r2SCAN gives Cu2CdMgO4 in Cmmm, no. 65 a DOS within ~0.2 eV of EF of 0.392 states/eV per atom.

r2SCAN+D3(BJ)+SOC gives NbTi3C2N2 in R3m, no. 160 a DOS within ~0.2 eV of EF of 0.358 states/eV per atom.

WC gives B20 manganese monosilicide a DOS within ~0.2 eV of EF of 0.659 states/eV per atom, a spin polarization near EF of -49.92 % and a largest single-site spin moment (m_max) of 1.038 Bohr magnetons. In experiments on it, the ordered moment is 0.4 μB (cubic B20, for Mn, 0 K).

r2SCAN-L predicts that nickel digermanide in I4/mmm, no. 139 has a DOS within ~0.2 eV of EF of 0.601 states/eV per atom and an average vF of 5.310 10⁵ m/s.

LDA gives ZnY2Si in P4/mmm, no. 123 (in the La2ZnSi lattice) (remark: doubtful) a DOS within ~0.2 eV of EF of 0.582 states/eV per atom.

r2SCAN+SOC predicts that Sc3GeN in Pm-3m, no. 221 (at 6 GPa) has a DOS within ~0.2 eV of EF of 0.527 states/eV per atom.

MVS predicts that GaPdGd in P-62m, no. 189 has a DOS within ~0.2 eV of EF of 0.632 states/eV per atom, a spin polarization near EF of 1.06 % and a largest single-site spin moment (m_max) of 6.865 Bohr magnetons.

PBEsol+SOC gives YbAs in Fm-3m a DOS within ~0.2 eV of EF of 0.115 states/eV per atom.

OFR2 predicts that Ru4VSc3 in R-3m, no. 166 (under biaxial strain of +1.5% in the (0001) plane, other dimensions fixed) has a DOS within ~0.2 eV of EF of 0.623 states/eV per atom.

HSE06+D3(BJ) gives ordered TiS1.5Te0.5 in P3m1, no. 156 (at 2 GPa) a DOS within ~0.2 eV of EF of 0.226 states/eV per atom.

LDA gives CuCo3Nb2 in R-3m, no. 166 (ε_biax = +2% in the (10-10) plane) a DOS within ~0.2 eV of EF of 1.486 states/eV per atom.

LDA predicts that CoNi2Si in F-43m, no. 216 has a DOS within ~0.2 eV of EF of 1.058 states/eV per atom and an average vF of 1.924 10⁵ m/s.

optPBE-vdW predicts that RhV4Nb in F-43m, no. 216 has a DOS within ~0.2 eV of EF of 1.334 states/eV per atom.

MS-B86bl gives TaCo5 in P-62m (on the lattice of TaCu5) a DOS within ~0.2 eV of EF of 1.156 states/eV per atom, a spin polarization near EF of -40.43 % and a largest single-site spin moment (m_max) of 1.564 Bohr magnetons.

HISS+SOC predicts that C54 TiGe2 in Fddd has a DOS within ~0.2 eV of EF of 0.248 states/eV per atom.

r2SCAN predicts that Al6CuAgCo2 in P3m1, no. 156 (at 12 GPa) has a DOS within ~0.2 eV of EF of 0.322 states/eV per atom.